According to ωB97M-V//r2SCAN+rVV10, Si2Cl6/α-cristobalite SiO2(101), single-silanol density 4.9 nm⁻² (coverage 0.61 × 10¹⁴ cm⁻², molecular state) (remark: the same calculation in r2SCAN+rVV10 missed its lab check) has an adsorption energy (negative if bound) of -0.66 eV.
At the r²SCAN level, copper dialuminide (CuAl2) (I4/mcm) (θ phase structure) shows a volume of 14.3 Å³ per atom. Experiment gives it a volume of 14.96 Å³/atom (diffraction).
According to GGA-PBEsol, L12 Cu3Pt (at the r2SCAN equilibrium geometry) has a mean Fermi velocity of 7.65 ×10⁵ m/s.
According to scalar-relativistic MP2, a pair of neutral Ca and Ti atoms in vacuum (lowest state identified, atoms colliding head-on, vs. initial relative kinetic energy) (remark: not checked against measurements) has a distance of closest approach (at 10 eV) of 1.520 Å, a distance of closest approach (at 30 eV) of 1.239 Å, a distance of closest approach (at 100 eV) of 0.943 Å, a distance of closest approach (at 300 eV) of 0.711 Å, a distance of closest approach (at 1000 eV) of 0.4827 Å and a distance of closest approach (at 3000 eV) of 0.3207 Å.
According to rev-vdW-DF2, In substituting for one Ir atom at a depth of 3.5 Å in Si-terminated IrSi(011) (axes chosen so that b < a < c) (remark: a whole plane shifted sideways, so it may depend on the slab's size) has a height of In above the clean surface's top atoms of -3.29 Å, a displacement of In from the lattice site of 0.25 Å, a distance from In to the nearest Si of 2.60 Å, a distance from In to the nearest Ir of 2.72 Å, a Bader charge of In of 0.61 e and a largest displacement of a host atom of 0.50 Å.
At the r²SCAN level, the 13 non-hydroxyl O atoms (those within 4 Å of the defect) at interstitial H (charge +1; as a hydroxyl; nearest metals Zn at 2.4 Å, Ga at 2.5 Å, Ga at 2.6 Å, In at 2.8 Å and In at 3.0 Å) in low-density a-InGaZnO4 (ρ = 4.75 g/cm³) (remark: not checked against measurements; a learned potential made the glass; includes a lasting rearrangement of the glass; without the cell's charged background, about 0.2 eV higher per unit of positive charge) shows a mean initial-state O 1s binding-energy shift (relative to the same atoms without the defect) of 0.28 eV.
At the r²SCAN level, NiAs-type RhBi (P63/mmc) (remark: the lattice has imaginary phonons at 295 K in one or more functionals) shows a lattice constant a of 4.130 Å and a lattice constant c of 5.692 Å. Measurements on RhBi (P63/mmc) find a = 4.075, c = 5.669 Å (NiAs type).
According to PW6B95-D3(BJ)//ωB97X-D3(BJ), the reactant complex of the gas-phase oxidative addition Rh(Me-amd)(CO) + HCl → RhH(Me-amd)Cl(CO) (singlet; Me-amd: N,N'-dimethylacetamidinate) (remark: not checked against measurements) has an enthalpy at 298 K relative to the separated reactants of -62.1 kJ/mol.